Compound, Space group, Case, Method, Remark, Result, experiment
WRuIrCo, Pmmm, -1.5% uniaxial strain along [100], MACE-MPA-0 (machine-learned potential), -, E_strained − E_unstrained 2.747 meV/atom; uniaxial stress (tension positive) -4.227 GPa, -
LuNi4Sn, F-43m, +0.5% biaxial strain in the (001) plane, PW91, -, "near-Fermi-level density of states (DOS, window half-width ≈ 0.2 eV) 0.888 states/eV per atom", -
monoclinic HfPtSe4, "P2/m, monoclinic", -, PET-OMAD-S+D3(BJ) (machine-learned potential), without LO-TO splitting, highest optical phonon frequency at Γ 231 cm⁻¹, -
Ni, Fm-3m, -, RPBE, -, magnetic moment 0.63 μB/atom, saturation moment per atom = 0.6 μB (bulk value)
tetragonal LiSr2CoN2, "P4_2/mnm, tetragonal", AFM stacking of FM (001) layers, DFT-LDA, doubtful: it includes the strain energy of another functional's geometry, E − E(FM start) 27.65 meV per Co atom, -
Ge2SbScTe5, P3m1, +3.6% biaxial strain in the (0001) plane, rVV10, -, atomic volume 31.4 A^3/atom, -
monoclinic ordered InP0.25As0.75, "Pc, monoclinic", -, MACE-MPA-0 (machine-learned potential), -, atomic volume 28.8 A^3/atom, -
hexagonal NbCrAlC, "P-6m2, hexagonal", +0.8% (11-20) biaxial strain, DFT (r2SCAN), -, strain perpendicular to the (11-20) plane -0.480 %, -
monoclinic GdNiGeSi2, "P2/m, monoclinic", -, PBE+U, -, magnetic moment 0.00 μB/atom, -
trigonal Al2Cu, "P-3m1, trigonal", +2% (0001) biaxial strain, PET-OMat-S (machine-learned potential), -, lowest zone-center optical phonon frequency (negative if imaginary) 153.2 cm⁻¹, -
monoclinic Sc3Zn2InO8, "Cm, monoclinic", +1% (010) biaxial strain, DFT (PBE), -, atomic volume 13.0 A^3/atom, -
trigonal NbSiC2, "P3m1, trigonal", -, LAK, -, formation energy from the elements -0.08 eV/atom, -
NiAs-type MoN, P63/mmc, +3% uniaxial strain along [1-100], DFT (PBE), -, atomic volume 10.2 A^3/atom, unstrained MoN (P63mc): volume = 10.01 Å³/atom (diffraction)
GaB5N5P, Cm, -, PET-MAD-S 1.6+D3(BJ) (machine-learned potential), -, formation energy from the elements -1.00 eV/atom, -
trigonal HfV3Nb2N6, "P3m1, trigonal", -, MACE-MPA-0 (machine-learned potential), without LO-TO splitting, highest optical phonon frequency at Γ 520 cm⁻¹, -
orthorhombic TiSi, "Cmmm, orthorhombic", +1% uniaxial deformation along [001], DFT (PBE), -, "near-Fermi-level density of states (DOS, window half-width ≈ 0.2 eV) 0.587 states/eV per atom; E_strained − E_unstrained 0.729 meV/atom; uniaxial stress (tension positive) 1.443 GPa", -
orthorhombic CoNi2Pd, "Cmmm, orthorhombic", at the lattice parameters of CoNi2Cu, DFT-LDA, -, "near-Fermi-level density of states (DOS, window half-width ≈ 0.2 eV) 1.317 states/eV per atom; average v_F 2.476 10⁵ m/s; spin polarization P close to the Fermi level -74.81 %; largest single-site spin moment (m_max) 1.734 μB", -
AgAuAl, R3m, -, DFT (PBE), -, ρ 10.58 g/cm³; avg. NN distance r_NN 2.689 Å; cell parameter a 3.039 Å; length of lattice vector c 19.54 Å; ⟨d⟩ from the Au site to its 12 NNs 2.931 Å, -
CdSnO3, C2/m, -, MACE-MPA-0 (machine-learned potential), -, formation energy from the elements -1.51 eV/atom, -
NbWSe4, P-6m2, -, GFN1-xTB (tight binding), without LO-TO splitting, highest optical phonon frequency at Γ 296 cm⁻¹, -
trigonal LaLuO3, "P3m1, trigonal", +1% (0001) biaxial strain, DFT (PBEsol), -, cell parameter a 3.784 Å; length of lattice vector c 17.40 Å; ρ 8.355 g/cm³; avg. NN distance r_NN 2.303 Å; shortest Lu nearest-neighbour distance 2.143 Å; longest Lu–neighbour distance in the first coordination sphere 2.248 Å, -
rhombohedral NiCu2Al, "R-3m, rhombohedral", +1.5% uniaxial deformation along [0001], DFT-LDA, -, "near-Fermi-level density of states (DOS, window half-width ≈ 0.2 eV) 0.608 states/eV per atom; average v_F 4.457 10⁵ m/s", -
hexagonal ZrN, "P6_3/mmc, hexagonal", -, PET-OMat-S (machine-learned potential), -, lowest zone-center optical phonon frequency (negative if imaginary) 167.3 cm⁻¹, -
cubic BN, "F-43m, cubic", -, PET-OMat-S (machine-learned potential), -, atomic volume 5.9 A^3/atom, volume = 5.91 Å³/atom (diffraction)